Calculated properties

PET-MAD-S 1.6+D3(BJ) (machine-learned potential) run on chalcopyrite silver selenogallate (I-42d) finished: volume per atom = 24.4 Å³/atom; vs measured: volume = 24.26 Å³/atom (diffraction)
PBEsol run on Mo2CoNiSi2 (R3m), (11-20) surface, 7.7 Å film finished: D(E) averaged from about 0.2 eV below to about 0.2 eV above EF = 0.940 states/eV per atom
r2SCAN run on Ag2In3 (C2/m), (100) surface, 9.0 Å film finished: D(E) averaged from about 0.2 eV below to about 0.2 eV above EF = 0.424 states/eV per atom
HSE06 run on LaIrCoO₆ (P312), (11-20) surface plane, 10.1 Å thick film (remark: doubtful) finished: net spin moment = 0.22 Bohr magnetons per atom